Simulation summary

Within DFT (r2SCAN), Bi3AsTe6 (R3m) is found to have an ε_inf of 27.95.

Within DFT (r2SCAN), Sc2SnTe (Cmcm) is found to have a mass per unit volume of 5.68 g/cm^3, a cohesive energy E_c of 4.40 eV/atom and a DOS at the Fermi level of 0.514 per eV per atom.

Within DFT (r2SCAN), Sn3Se4 (R-3m) is found to have a bulk modulus of 28 GPa.

Within HSEsol, orthorhombic ErCsSiS4 (P2_12_12_1) is found to have a heat of formation of -1.6 eV/atom.

Within DFT (r2SCAN), TiP-type HfAs (P6_3/mmc) is found to have a heat of formation of -1.2 eV/atom.

A (111) slab of A15 NiV3 was studied in DFT (r2SCAN), where its workfunction equals 4.0 eV.

Within r²SCANh, monoclinic TaBiCaO5 (P2_1) (remark: without LO-TO splitting) is found to have an ω_max(Γ) of 861 cm⁻¹.

Within hybrid DFT (HSE06), ScIn3S6 (R3) is found to have a calculated E_g^dir of 2.43 eV.

monoclinic ZrHgS2 (C2/m) was studied in r²SCAN+rVV10, from the Fermi surface, where its directionally averaged Drude plasma energy equals 2.05 eV.

Within DFT (r2SCAN), orthorhombic Au2BaSiSe4 (I222) is found to have an ε_inf of 6.83.

Within DFT (r2SCAN), L10 PdMn (P4/mmm) is found to have a bulk modulus of 143 GPa.

Within DFT (r2SCAN), cubic SnPdMgLi (F-43m) is found to have a magnetization M of 0.0 μB per atom.

Sr2N (R-3m) was studied in optB86b-vdW, where its average volume per atom equals 29 A^3/atom.

Zn2OSe (I-42d) was studied in HSE06 with spin-orbit coupling where it matters, at 300 K, where its valence-band DOS effective mass m_d* from HSE06 equals 5.21 m₀.

Within r²SCAN+rVV10, BeP2 (I41/amd) is found to have an average volume per atom of 16 A^3/atom.

Within r²SCAN+U, orthorhombic Ni2IO6 (Pnnm) is found to have an absolute ratio of negative- to positive-Grüneisen mode contributions to thermal expansion at room temperature, calculated with r²SCAN+U of 0.00 %, a r2SCAN+U full-QHA orientation-averaged linear expansion coefficient α_L(300 K) of 10.2 ppm/K and a Young's modulus × (r2SCAN+U average linear CTE at room temperature)² of 16.0 J/(m³ K²).

Within r²SCAN+rVV10, rhombohedral In3Te2Se2 (R-3m) is found to have a G-modulus of 16 GPa and a Young's modulus E of 43 GPa.

Within r²SCANh, Mg3TeO6 (R-3) is found to have a static dielectric constant ε_0 of 8.

γ-sulfur trioxide trimer was studied in r²SCAN+rVV10, where its magnetization M equals 0.0 μB per atom.

tetragonal Sr4As2O (I4/mmm) was studied in r²SCAN+rVV10, where its heat of formation equals -1.9 eV/atom.

Within DFT (r2SCAN), hexagonal ThB2C (P6/mmm) (no spin) is found to have a heat of formation of -0.5 eV/atom.

Within perturbation theory (r²SCAN), LaZnPO (P4/nmm) is found to have an electronic dielectric constant supplied to AMSET of 8.2.

Measurements on Co2Sc3Ge3 (Cmcm) find a volume of 16.76 Å³/atom (diffraction). orthorhombic Co2Sc3Ge3 (Cmcm) was studied in DFT (r2SCAN), where its average volume per atom equals 16 A^3/atom.

Within DFT (PBEsol), L10 FeNi (P4/mmm) is found to have a mean spin polarization of the phonon-limited electrical conductivity of 75 %, a phonon-limited current spin polarization P, maximized over direction of 77 %, a magnitude of the mean phonon-limited current spin polarization of 75 % and a lowest principal resistivity ρ_min at room temperature (phonon scattering only) of 2.64 μΩ·cm.

ScSnH (Pnma) was studied in DFT (r2SCAN), where its bulk modulus equals 60 GPa.

Within DFT (r2SCAN), a (0001) slab of trigonal CsK2HoP2O8 (P-3m1) (remark: 4f levels left out) is found to have an ionization energy of 5.4 eV.

Mg2ZnSeS2 (Cmc21) (temperature: 300) was studied in hybrid DFT (HSE06), where its lattice thermal conductivity along the c axis at room temperature (BTE, HSE06) equals 13.00 W/mK.

koutekite (Cu5As2) was studied in r²SCAN, for the best-conducting or the mean polarisation (remark: above a zero of ε1 at 1.52 eV that is too damped to count), where its E_pl of the lowest plasmon mode (best-conducting or average polarization) equals 17.37 eV.

Within r²SCAN+U, NiMgSiO4 olivine (remark: without LO-TO splitting) is found to have an ω_max(Γ) of 981 cm⁻¹.

In the lab, PbVO3 (P4mm) shows a highest zone-centre phonon of 874 cm⁻¹ (single crystal, polarized Raman at room temperature). PbVO3 (P4mm) was studied in r²SCAN+U (remark: without LO-TO splitting), where its ω_max(Γ) equals 890 cm⁻¹.

tetragonal NiAg2F6 (P4_2/mnm) was studied in DFT (r2SCAN), where its heat of formation equals -1.6 eV/atom.

A (10-11) slab of beta-molybdenum diboride (R-3m) was studied in DFT (r2SCAN), where its γ_surf equals 2.9 J/m².